First-principles data

Experiment gives BaSi2 (Pnma) a smallest direct gap of 1.39 eV (film, 500 nm, 295 K, direct absorption edge from photocurrent spectrum). DFT-HSE06 predicts that SrSi2-type BaSi₂ (+2% equibiaxial strain in (111)) has a computed minimum direct band gap of 0.384 eV, an elastic strain energy of 8.304 meV atom⁻¹ and an average in-plane normal stress (+ tensile, − compressive) of 2.530 GPa.
DFT-HSE06 gives MgZn₃SeTe₃ (Pmm2) a computed minimum direct band gap of 2.266 eV.
GW (G0W0@HSE06) gives SnSi₂ (C2/m) a computed E_gap of 0.80 eV.
DFT-r2SCAN gives BaSrNb₂O₆ (Fm-3m) (at 5 GPa) a volume of 13.1 Å³ per atom.
MACE-MPA-0 (machine-learned potential) gives GaBPSb (I2₁2₁2₁) (remark: without LO-TO splitting) a highest-frequency Γ mode without LO–TO splitting of 443 cm^-1.
HSE06+BSE predicts that SrCaZr₂O₆ (Imm2) (using the SrCaTi₂O₆ cell parameters) has a refractive index at 589 nm including excitonic effects of 2.095.
BEEF-vdW predicts that Ba₂Ca₂GaSn (P-1) has a volume of 38.2 Å³ per atom.
SCAN gives IrNiCuAl (F-43m) a formation enthalpy of -0.47 eV atom⁻¹.
DFT-r2SCAN predicts that ScZrGa₄ (F-43m) has a formation enthalpy of -0.55 eV atom⁻¹.
DFT-r2SCAN gives Hf₃B₄ (Immm) a density of 11.84 g/cm3, a mean NN distance of 2.125 Å, a lattice parameter along the a axis of 3.181 Å, a length of lattice vector b of 3.492 Å, a c of 14.62 Å and a Hf-site bond distance averaged over the first neighbor shell of 2.536 Å.
DFT-PBEsol predicts that YPdSi₂ (R-3m) has a DOS near E_F (about ±0.2 eV) of 0.352 states/eV per atom, an average v_F of 6.316 10⁵ m/s, a G_Hill of 44.68 GPa, a polycrystalline Young's modulus (Hill) of 119.1 GPa, a C11 of 215.3 GPa and a C12 of 118.2 GPa.
B3PW91 gives AlNbO₄ (F-43m) (remark: doubtful: it includes the strain energy of another functional's geometry) an energy per atom referenced to the C2/m structure of 19.33 meV atom⁻¹.
PET-OMat-S (machine-learned potential) predicts that hexagonal diamond Si (P6₃/mmc) (under biaxial strain of +1.5% in the (0001) plane, other dimensions fixed) has a wavenumber of the lowest-lying optical phonon at the Brillouin zone centre (negative if imaginary) of 109.8 cm^-1.
DFT-HSE06 gives MgTaN₂ (R-3m) a θ_D from the mean sound velocity of 639.5 K.
rVV10 gives SbSe2 (C2/m) a volume of 29.5 Å³ per atom.
PET-MAD-S 1.6 (machine-learned potential) gives Zr₃TiAg₄In₄ (P-43m) a transverse sound velocity v_t of the polycrystalline aggregate of 1.921 km/s and a θ_D from the mean sound velocity of 228.3 K.